Simulation summary

When an ultrathin sheet of 1T-germanium(II) iodide (4 layers thick) is calculated with DFT-LDA, the theoretical E_gap is 1.82 eV. Experimentally, bulk GeI2 (P-3m1) has a band gap of 2.59 eV (optical measurement).

When the (110) surface of MgTe (magnesium telluride) (F-43m) (6.9 Å thick layer) is calculated with rSCAN, the theoretical E_gap is 2.65 eV. In experiments on bulk MgTe (F-43m), the band gap is 3.6 eV.

When the (100) surface of ZrTiO4 (C2/m) (5.1 Å film) is calculated with DFT (PBEsol), the theoretical E_gap is 2.33 eV. As measured, bulk ZrTiO4 (alloy, Pbcn) has a band gap of 3.65 eV (diffuse reflectance at room temperature).

We ran HSE06+D3(BJ) on Zn2Cd2Se2STe (Pmm2) and found that its theoretical E_gap is 1.60 eV.